First-principles data

We ran DFT (r2SCAN) on rhombohedral cadmium beryllium sulfide (Cd$_4$BeS$_5$) (R3m, rhombohedral) and found that its formation energy is -0.79 eV per atom.

When rhombohedral magnesium platinum silicide (Mg$_2$Pt$_3$Si) (R-3m, rhombohedral) is calculated with rev-vdW-DF2 (remark: doubtful: it includes the strain energy of another functional's geometry), the formation energy is -0.80 eV per atom.

We ran DFT-PBEsol on monoclinic lutetium orthoarsenate (P2$_1$/c, monoclinic) and found that its formation energy is -2.28 eV per atom.

When hexagonal lanthanum antimonide (La$_5$Sb$_3$) (P6$_3$/mcm, hexagonal) is calculated with SevenNet-0 (machine-learned potential), the formation energy is -0.98 eV per atom. As measured, it has a formation enthalpy of -853.7 kJ/mol, or -1.106 eV/atom (300 K, direct-reaction isoperibol calorimetry).

When Pd5TlSb (P4/mmm) is calculated with hybrid DFT (HSE06) (remark: doubtful: it includes the strain energy of another functional's geometry), the formation energy is -0.56 eV per atom.

When cubic rubidium cadmium zinc fluoride (Rb$_2$CdZnF$_6$) (Fm-3m, cubic) is calculated with PET-MAD-S 1.6 (machine-learned potential), the formation energy is -2.80 eV per atom.

We ran PET-OMat-S (machine-learned potential) on trigonal AlGa$_5$As$_4$Sb$_2$ (P3m1, trigonal) and found that its formation energy is -0.25 eV per atom.

When orthorhombic NbPt intermetallic (Pmma, orthorhombic) is calculated with DFT-PBEsol, the formation energy is -0.67 eV per atom.

We ran hybrid DFT (HSE06) on tetragonal lutetium copper nickel germanide (LuCuNiGe$_2$) (I-4m2, tetragonal) (remark: doubtful: it includes the strain energy of another functional's geometry) and found that its formation energy is -0.58 eV per atom.

When tetragonal chromium zirconium niobium nitride (CrZr$_2$NbN$_4$) (I-4m2, tetragonal) (ferromagnetic order) is calculated with RPA@PBEsol (remark: doubtful: it includes the strain energy of another functional's geometry), the formation energy is -1.26 eV per atom.

When hexagonal barium manganese oxide (BaMn$_4$O$_7$) (P6$_3$/m, hexagonal) is calculated with DFT-PBEsol (remark: not the ground state), the formation energy is -1.85 eV per atom.

When monoclinic SrBaAs$_2$O$_6$ (Cm, monoclinic) is calculated with DFT-PBEsol, the formation energy is -1.99 eV per atom.

We ran DFT-PBEsol on Pb4Sn3S7 (R3m) and found that its formation energy is -0.51 eV per atom.

We ran DFT-PBEsol on tetragonal ScTiCu$_4$ intermetallic (P4/mmm, tetragonal) and found that its formation energy is -0.19 eV per atom.

We ran AM05 on Ru4CoPtAl6 (P4/mmm) (remark: doubtful: it includes the strain energy of another functional's geometry) and found that its formation energy is -0.70 eV per atom.

We ran MACE-MPA-0 (machine-learned potential) on monoclinic PdIn intermetallic (C2/m, monoclinic) and found that its formation energy is -0.51 eV per atom. Experimentally, PdIn (Pm-3m) has a formation enthalpy of -122.8 kJ/mol (powder, 320 K, liquid-tin solution calorimetry).

When orthorhombic yttrium indium sulfide (YInS$_3$) (Cmc2$_1$, orthorhombic) is calculated with PET-OMAD-S+D3(BJ) (machine-learned potential), the formation energy is -1.42 eV per atom.

We ran DFT (LDA) on BiSbTe3 (Cc) (remark: doubtful: it includes the strain energy of another functional's geometry) and found that its formation energy is -0.04 eV per atom.

When monoclinic Ga$_5$N$_2$As$_2$Sb (Cm, monoclinic) is calculated with WC (remark: doubtful: it includes the strain energy of another functional's geometry), the formation energy is -0.16 eV per atom.

When tetragonal barium molybdenum selenide (BaMoSe$_4$) (I4$_1$/a, tetragonal) is calculated with optPBE-vdW, the formation energy is -0.88 eV per atom.

When cubic barium ruthenium bismuth oxide (Ba$_2$RuBiO$_6$) (Fm-3m, cubic) is calculated with hybrid DFT (HSE06) (remark: not the ground state), the formation energy is -1.89 eV per atom.

We ran MS-PBEl on tetragonal iron palladium manganese nitride (FePdMn$_2$N) (P4/mmm, tetragonal) (remark: doubtful) and found that its formation energy is -0.29 eV per atom.

We ran DFT-PBEsol on monoclinic manganese iron cobalt germanide (MnFe$_5$CoGe) (P2/m, monoclinic) (P2/m ordering, 32% unlike pairs) and found that its formation energy is -0.05 eV per atom.

When orthorhombic strontium platinum hydride (SrPtH$_4$) (Immm, orthorhombic) is calculated with PET-OMat-S (machine-learned potential), the formation energy is -0.54 eV per atom.